MgCdWGeO$_6$ (R3) by HSE06@PBE -> computed energy gap 2.77 eV
rock-salt NaBr by PBE0@PBE -> computed energy gap 5.96 eV [expt.: band gap = 7.1 eV]
LaReZn$_2$ (P4/mmm) by PET-OMat-S (machine-learned potential) -> lowest ω$_{opt}$(Γ) (< 0 if imaginary) 90.99 1/cm
Os$_2$P$_2$NF (Pc) by HSE06@PBE -> computed lowest direct bandgap 1.153 eV
CdO₆Sr₂W (Fm-3m), using the Sr₂MgWO₆ cell parameters by GGA-PBEsol (remark: doubtful) -> harmonic average of the effective mass of holes over crystal directions 0.548 m₀
MgIn2GeO6 (P-6m2) by MACE-MPA-0 (machine-learned potential) -> lowest ω$_{opt}$(Γ) (< 0 if imaginary) 65.15 1/cm
Hf$_6$AlSiC$_4$ (P-6m2) by MACE-MPA-0 (machine-learned potential) -> lowest ω$_{opt}$(Γ) (< 0 if imaginary) 45.61 1/cm
cubic perovskite YAlO3 (Pm-3m) by SevenNet-l3i5 (machine-learned potential) -> longitudinal sound velocity v$_l$ (polycrystalline) 8.285 km s⁻¹, S-wave velocity of the polycrystalline material 4.819 km s⁻¹, θ$_D$ from the mean sound velocity 731.9 K [expt.: YAlO3 (Pnma): longitudinal speed of sound = 8.127 km/s (isotropic value from measured K); YAlO3 (perovskite structure, Pnma): transverse speed of sound = 4.57 km/s (polycrystal)]
wurtzite AlP by GGA-PBEsol -> atomic volume 20.4 Å³/atom
Ga$_3$PAs$_2$ (Pmm2), +1% biaxial strain in the (100) plane by LDA -> harmonic average of the effective mass of holes over crystal directions 0.096 m₀
TaNbCN (P-6) by MACE-MPA-0 (machine-learned potential) -> lowest ω$_{opt}$(Γ) (< 0 if imaginary) 36.20 1/cm
Al4P2AsSb (P-42m) by r²SCAN -> harmonic average of the effective mass of holes over crystal directions 0.282 m₀
HgCdSe$_2$ (P3m1) by r²SCAN (remark: doubtful: so small a gap may close between the k-points) -> computed energy gap 0.09 eV
ScGaSb$_2$ (P3m1) by GGA-PBEsol -> lowest ω$_{opt}$(Γ) (< 0 if imaginary) 21.58 1/cm
Sn4SiGe5 (R3m) by rSCAN -> ΔH$_f$ 0.11 eV/atom
Co2Ni2B3 (C2/c) by GGA-PBE -> net magnetization 0.00 μB/atom